HfW5Ga2 [P-4m2]; PET-OMat-S (machine-learned potential); energy of formation 0.1 eV/atom
GaZnSr [Imm2]; r2SCAN+D3(BJ)+SOC; energy of formation -0.4 eV/atom
scheelite-type scandium vanadate, +1.5% biaxial strain in the (001) plane; HSE; calculated band gap 3.9 eV; vs expt.: unstrained ScVO4 (I41/amd): optical gap = 3.49 eV (77 K, lowest band of the luminescence excitation spectrum)
Al7P4Sb3 [R3]; r²SCAN; mean electronic relative permittivity 8.873; long-wavelength refractive index (mean over directions) 2.979
YSnSb2 [P4/mmm]; HSE; density of states within about 0.4 eV of the Fermi level 0.403 states/eV per atom
YZrZn4 [F-43m]; GGA-PBEsol; bulk modulus 95 GPa
SnB2O3F2 [P31m]; rVV10; lowest optical phonon at the zone centre (negative if imaginary) 114.5 cm⁻¹
IrInS [Pmn21]; GGA-PBEsol; transverse speed of sound in a polycrystal 2.618 km/s; elastic Debye temperature 331.3 K
MoNb4Ta [Cmmm]; r2SCAN+SOC; density of states within about 0.2 eV of the Fermi level 1.178 states/eV per atom
Cd2GeS4 [I-4]; PET-MAD-S 1.6 (machine-learned potential); lowest optical phonon at the zone centre (negative if imaginary) 62.87 cm⁻¹
LiAg2In3O6 [C2/m]; r²SCAN; mean electron mass 0.40 m_e
HfZn2O4 [C2/m], +1% biaxial strain in the (010) plane; r2SCAN+D3(BJ)-ATM; energy relative to the unstrained cell 1.767 meV/atom; mean in-plane stress, positive in tension 2.261 GPa